{"compound": "monoclinic BeAlSiO₄(OH)", "space_group": "P2₁/c, No. 14", "method": "DFT-r2SCAN", "vibrational free energy (50 K) [meV/atom]": 126, "vibrational free energy (100 K) [meV/atom]": 126, "vibrational free energy (200 K) [meV/atom]": 123, "vibrational free energy (298 K) [meV/atom]": 115, "vibrational free energy (600 K) [meV/atom]": 65, "vibrational free energy (1000 K) [meV/atom]": -51}
{"compound": "trigonal CoAs₂O₆", "space_group": "P3̄1m, No. 162", "system": "evaluated at temperature T = 600 K", "method": "r2SCAN+U", "frequency below which heat is carried in 100 nm grains (50%) [cm-1]": 122, "frequency below which heat is carried in 100 nm grains (90%) [cm-1]": 405}
{"compound": "cubic MgZrRhAl", "space_group": "F4̄3m, No. 216", "method": "DFT-r2SCAN", "highest phonon frequency [cm-1]": 370, "highest longitudinal phonon frequency at gamma [cm-1]": 339, "mean phonon frequency [cm-1]": 214, "Debye temperature of the mean phonon frequency [K]": 410, "widest phonon gap [cm-1]": 11, "zero point energy [meV/atom]": 39.8}
{"compound": "alpha-magnesium orthosilicate", "system": "magnesium 2p core state, reference: magnesium, in space group 194", "method": "DFT-r2SCAN", "binding energy from the valence band top [eV]": 48.04, "binding energy shift [eV]": -1.46, "initial state part of the shift [eV]": -4.08, "screening part of the shift [eV]": 2.62}
{"compound": "tetragonal KAuSe₂", "space_group": "P4/mbm, No. 127", "method": "r2SCAN+SOC", "remark": "The undoped crystal's own electrons and holes change the coefficient by 10 μV/K or more up to 10¹⁹ per cm³ at 900 K, and the second set's often at heavier doping and lower temperature too. Those values, of which some even have their sign reversed, hang on the gap, and on giving electrons and holes the same relaxation time. r2SCAN usually makes a gap too narrow. HSE06 gives these bands a gap of 1.60 eV", "undoped Seebeck coefficient (a, 600 K) [μV/K]": 605, "undoped Seebeck coefficient (a, 900 K) [μV/K]": 479, "undoped Seebeck coefficient (c, 600 K) [μV/K]": -938, "undoped Seebeck coefficient (c, 900 K) [μV/K]": -652}
{"compound": "Cu2HgSnTeSe3", "space_group": "Cm", "system": "electrons", "method": "r2SCAN+SOC", "remark": "The undoped crystal's own electrons and holes change the coefficient by 10 μV/K or more up to 10¹⁹ per cm³ at 300 K, up to 10¹⁹ at 600 K and up to 10²⁰ at 900 K, and the second set's often at heavier doping and lower temperature too. Those values hang on the overlap, and on giving electrons and holes the same relaxation time. r2SCAN can close a real gap", "highest power factor over relaxation time (with a coefficient of at least 100 microvolt per K, 900 K) [×10¹⁰ W/(m K² s)]": 15}
{"compound": "Ca2Bi2O5", "space_group": "P21/c", "system": "holes", "method": "HSE06+SOC", "highest power factor over relaxation time (300 K) [×10¹⁰ W/(m K² s)]": 10, "highest power factor over relaxation time (600 K) [×10¹⁰ W/(m K² s)]": 25, "highest power factor over relaxation time (900 K) [×10¹⁰ W/(m K² s)]": 38}
{"compound": "orthorhombic SrGeOSe₂", "space_group": "P2₁2₁2₁, No. 19", "system": "evaluated at temperature T = 600 K", "method": "DFT-r2SCAN", "lattice thermal conductivity within one 100 nm grain (a) [W/(m K)]": 0.76, "lattice thermal conductivity within one 100 nm grain (b) [W/(m K)]": 0.47, "lattice thermal conductivity within one 100 nm grain (c) [W/(m K)]": 0.47}
{"compound": "hexagonal SrAs₂O₆", "space_group": "P6₃/mcm, No. 193", "system": "evaluated at temperature T = 300 K", "method": "DFT-r2SCAN", "cubic forces at classical thermal displacements percent of harmonic": 11, "four phonon percent of heat carrying phonons scattering": 3, "tunnelling percent of conductivity": 2}
{"compound": "K2PdP2", "space_group": "Cmcm", "method": "r2SCAN+SOC", "remark": "The undoped crystal's own electrons and holes change the coefficient by 10 μV/K or more up to 10¹⁸ per cm³ at 900 K, and the second set's often at heavier doping and lower temperature too. Those values hang on the gap, and on giving electrons and holes the same relaxation time. r2SCAN usually makes a gap too narrow. HSE06 gives these bands a gap of 1.77 eV", "undoped carriers of each sign (600 K) [per cm³]": 1.6e+16, "undoped carriers of each sign (900 K) [per cm³]": 8.9e+17}
{"compound": "ferroelectric tin hypothiodiphosphate", "measured": "refractive index 2.8 (single crystal, at 1313 nm)", "method": "DFT-HSE06", "electronic permittivity": 6.21, "refractive index": 2.49, "birefringence": 0.158, "reflectance below the gap": 0.182, "electronic polarisability [Å³ per formula unit]": 37.4}
{"compound": "NiAs-type niobium monosulfide", "space_group": "P6₃/mmc, No. 194", "measured": "volume 15.42 Å³/atom (diffraction)", "method": "DFT-r2SCAN", "volume [Å³ per atom]": 16}
{"compound": "monoclinic BiMgVO₅", "space_group": "P2₁/c, No. 14", "system": "evaluated at temperature T = 300 K", "method": "DFT-r2SCAN", "lattice thermal conductivity (a) [W/(m K)]": 3.1, "lattice thermal conductivity (b) [W/(m K)]": 2.6, "lattice thermal conductivity (c) [W/(m K)]": 3.3}
{"compound": "α-Ga₄GeO₈", "method": "DFT-r2SCAN", "specific heat at 300 K [J/(g K)]": 0.492}
{"compound": "Sr2YSbO6", "space_group": "P21/c", "method": "DFT-r2SCAN", "highest mode slope [cm-1/GPa]": 6.5, "highest mode Gruneisen parameter": 1.27, "least Gruneisen parameter of modes from 50 cm-1": 0.3, "bulk modulus [GPa]": 145}
{"compound": "rhombohedral CaYAsSe", "space_group": "R3m, No. 160", "method": "r2SCAN+rVV10 and r2SCAN", "electron Frohlich coupling": 0.794, "electron polaron binding [meV]": 24, "electron polaron mass [m_e]": 0.36, "hole Frohlich coupling": 0.883, "hole polaron binding [meV]": 27, "hole polaron mass [m_e]": 0.53}